Computed values

compound & symmetry & system & experiment & theory & remark & result \\
\hline
Cl4CsMnRb & #107 & alternating spin-up and spin-down (101) planes & - & r²SCAN & - & maximum local spin moment 4.528 Bohr magnetons \\
AlCoNbRu & #99 & biaxial ε∥ = -2.4%, (001) plane & - & DFT-LDA & - & calculated band-gap energy 0.00 eV \\
Cd2S7SeZn6 & #156 & biaxial ε∥ = +1.6%, (0001) plane & - & GGA-PBEsol & doubtful & mean in-plane normal stress in the tension-positive convention 2.045 GPa \\
C6Si5Ta & #156 & - & - & PET-OMat-S (machine-learned potential) & - & E_form -0.13 eV per atom \\
Cl4HgZn & - & sheet, in-plane uniaxial ε = +3%, ⊥ shortest lattice translation & - & HSE06@PBE & - & calculated min. direct gap 3.953 eV \\
GeSi6 & #160 & biaxial ε∥ = +2%, (0001) plane & - & GGA-PBEsol & doubtful: a label or description may not fit the structure that was computed & average electron effective mass 0.29 mₑ \\
Ga2NP & #166 & - & - & r²SCAN & - & DOS within ~0.2 eV of EF 0.247 states/eV per atom; average Fermi velocity 9.212 10⁵ m/s \\
LiS2Sb & #160 & - & - & PET-MAD-S 1.6 (machine-learned potential) & - & lowest zone-center optical phonon frequency (negative if imaginary) 105.7 1/cm \\
O6PbZnZr2 & #123 & - & - & GGA-PBEsol & doubtful: the gap is so narrow that the bands may be inverted & average electron effective mass 0.39 mₑ \\
AlAuSeTe & #25 & under an applied pressure of 2 GPa & - & PBE+D3(BJ) & - & a-axis lattice constant 4.030 angstrom; unit-cell edge length b 4.069 angstrom; unit-cell parameter c 5.500 angstrom; theoretical density 7.928 g/cm³; ⟨dNN⟩ 2.640 angstrom; shortest Te–neighbor distance in the first coordination shell 2.726 angstrom \\
Ca2YInSe5 & Cmc21 & - & - & r²SCAN & - & average electron effective mass 0.42 mₑ \\
LaRuSi & #129 & -4.5% biaxial strain in (001), no Poisson relaxation & - & SevenNet-0 (machine-learned potential) & without LO-TO splitting & ω_max(Γ) 327 1/cm \\
cubic HfO2 & Fm-3m & - & - & PW91 & - & hole effective mass (harmonic mean over directions) 0.726 mₑ \\
Hg4S2SeTe & #156 & P3m1 atomic arrangement with 30% mixed pairs & - & MACE-MPA-0 (machine-learned potential) & - & E_form -0.14 eV per atom \\
PtBrCl & Cc & +0.5% biaxial strain in the (010) plane & - & HSE06@PBE & - & calculated min. direct gap 2.576 eV \\
N6Nb5Ta & #189 & biaxial ε∥ = +1.6%, (0001) plane & - & DFT-LDA & - & volume per atom 10.7 Å3/atom \\
As2CuI2Ir & #14 & under an applied pressure of 4 GPa & - & DFT-LDA & - & DOS within ~0.4 eV of EF 0.460 states/eV per atom \\
BaPbZrNbO6 & Pmm2 & - & - & GGA-PBEsol & - & volume per atom 14.0 Å3/atom \\
AlInN4Sc2 & #5 & - & - & GGA-PBE & doubtful: it includes the strain energy of another functional's geometry & E_form -1.08 eV per atom \\
cubic SrSnO3 & Pm-3m & at 2.5 GPa & SrSnO3 (perovskite, Pnma) at ambient pressure: density 6.434 g/cm³ (from unit-cell volume) & r²SCAN & - & a-axis lattice constant 4.047 angstrom; theoretical density 6.370 g/cm³; ⟨dNN⟩ 2.191 angstrom; minimum distance from Sn to any other atom 2.024 angstrom \\
zinc-blende iron mononitride & #216 & - & volume 9.99 Å³/atom (diffraction) & GGA-PBEsol & - & volume per atom 9.1 Å3/atom \\
CdSSeZn & #156 & under an applied pressure of 6 GPa & - & r²SCAN & without LO-TO splitting & ω_max(Γ) 314 1/cm \\
RuNiBi2 & P-3m1 & - & - & vdW-DF-C09 & - & volume per atom 20.2 Å3/atom \\
VRu2TaO8 & Cmm2 & on the lattice of VNb2TaO8 & - & r²SCAN & - & maximum local spin moment 1.136 Bohr magnetons \\
MoS2 (molybdenum disulphide) & - & sheet & - & PET-MAD-S 1.6 (machine-learned potential) & - & average in-plane Young's modulus Y2D 126.8 N/m \\
AlAs6Ga7P2 & #146 & biaxial ε∥ = +1.2%, (0001) plane & - & PET-OMat-S+D3(BJ) (machine-learned potential) & - & E_strain 2.817 meV/atom; mean in-plane normal stress in the tension-positive convention 1.756 GPa \\
sphalerite (zinc sulphide) & - & - & Poisson's ratio 0.32 (polycrystal, 298 K, multispectral grade, vapor deposited), longitudinal speed of sound 5.31 km/s (sphalerite), transverse speed of sound 2.56 km/s (sphalerite, mean value for mineral), Debye temperature 315 K (cubic, 300 K) & DFT-LDA & - & ν_VRH 0.312; longitudinal wave speed cL in a polycrystal 5.580 km/s; polycrystalline transverse sound velocity 2.920 km/s; ΘD (elastic) 366.5 K \\
tetragonal scheelite BVO & #88 & - & - & WC & - & calculated min. direct gap 2.212 eV \\
BiSbSe2Te & R3m & - & - & revPBE & doubtful: it includes the strain energy of another functional's geometry & E_form -0.23 eV per atom \\
Ge2SSe & - & sheet, in-plane uniaxial ε = +2%, ⊥ shortest lattice translation, other dimensions kept constant & - & DFT-LDA & - & IP 4.59 eV \\
cubic aluminium fluoride & - & +3% uniaxial strain parallel to [001] & unstrained AlF3 (R-3c): static permittivity 6 & GGA-PBEsol & - & total (electronic + ionic) dielectric constant 5.1 \\
BGaN4Y2 & #6 & - & - & PET-MAD-S 1.6 (machine-learned potential) & - & volume per atom 12.1 Å3/atom \\